monoclinic AlBAs2 (Cm), +1.5% biaxial strain in the (001) plane / PET-MAD-S 1.6 (machine-learned potential) / volume 20 Å³/atom
trigonal ordered Sn0.5Si0.5C (P3m1), -0.75% biaxial strain in the (0001) plane / MACE-MPA-0 (machine-learned potential) / volume 13 Å³/atom
SnGeBi2Te5 (R3m) / LDA / volume 31 Å³/atom
trigonal Al5GaP6 (P31m), -1.6% biaxial strain in the (0001) plane / PBEsol / volume 20 Å³/atom
CoRu (P63/mmc) / BLYP / volume 13 Å³/atom
Sr2HfZrO6 (I4/m), -0.8% biaxial strain in the (001) plane / r2SCAN / volume 14 Å³/atom
monoclinic ZrMo5N6 (C2/m), -0.8% biaxial strain in the (001) plane / PBEsol / volume 10 Å³/atom
cubic BiScO3 (Pm-3m) / PET-OMat-S (machine-learned potential) / volume 14 Å³/atom; vs experimental value: BiScO3 (C2): volume = 13.73 Å³/atom (diffraction)
TaNb2CN2 (P3m1), +1.5% biaxial strain in the (0001) plane / PBEsol / volume 11 Å³/atom
3R-MoS2 (R3m), -1.5% biaxial strain in the (0001) plane / rev-vdW-DF2 / volume 17 Å³/atom; vs experimental value: unstrained MoS2 (R3m): volume = 17.73 Å³/atom (diffraction)
monoclinic Mg2ZrGeN4 (Cm) / PBEsol / volume 15 Å³/atom
rhombohedral Ta6NbC7 (R-3m), at 3 GPa / r2SCAN / volume 11 Å³/atom
monoclinic BaNaAgSnSe4 (C2), at 4 GPa / PBE / volume 27 Å³/atom
trigonal PdCo (P3m1) / PBEsol / volume 13 Å³/atom
rhombohedral LiCu (R-3m) / PBE+D3 / volume 12 Å³/atom
triclinic Ge2BiSbTe5 (P1), P1 order with 33% unlike pairs / PET-MAD-S 1.6 (machine-learned potential) / volume 33 Å³/atom
tetragonal K5Sr2Sb3 (I4/mmm) / PBE / volume 42 Å³/atom
hexagonal ordered Ge0.75Si0.25 (P-6m2), +1% uniaxial strain along [0001] / PBEsol / volume 22 Å³/atom
trigonal BaGa2H2 (P-3m1), +3% uniaxial strain along [0001] / rev-vdW-DF2 / volume 18 Å³/atom; vs experimental value: unstrained BaGa2H2 (P-3m1): volume = 17.40 Å³/atom (diffraction)
orthorhombic SnGe2O6 (C222), at 2.5 GPa / PBE / volume 18 Å³/atom
Sr2HfSnO6 (P4/mmm) / SevenNet-0 (machine-learned potential) / volume 14 Å³/atom
rhombohedral Bi2RuFeO6 (R3) / PET-OMat-S (machine-learned potential) / volume 13 Å³/atom
ZrSiC2 (P63mc), +2.4% biaxial strain in the (0001) plane / PBEsol / volume 14 Å³/atom
L12-ordered Au3Cu, -1% uniaxial strain along [001] / EAM (force field) / volume 16 Å³/atom; vs experimental value: unstrained Au3Cu (Pm-3m): volume = 15.76 Å³/atom (diffraction)
trigonal In2GaSb3 (P3m1) / LDA / volume 32 Å³/atom
orthorhombic Ta2O5 (Cmmm), -1.6% biaxial strain in the (001) plane / PBEsol / volume 13 Å³/atom; vs experimental value: unstrained Ta2O5 (Pmmm): volume = 12.73 Å³/atom (diffraction)
cubic Ba2PbSnO6 (Fm-3m) / LDA / volume 14 Å³/atom
CSi3 (R3m) / GFN1-xTB (tight binding) / volume 16 Å³/atom
tetragonal LaOF (P4/nmm), -1.2% uniaxial strain along [110] / PBE+D3 / volume 16 Å³/atom; vs experimental value: unstrained LaOF (P4/nmm): volume = 16.32 Å³/atom (diffraction)
kappa-Co3AlC / PBEsol / volume 10 Å³/atom
tetragonal HfSnO4 (I41/a), at 4 GPa / r2SCAN / volume 11 Å³/atom
MgZnO2 (R-3m) / PBE / volume 10 Å³/atom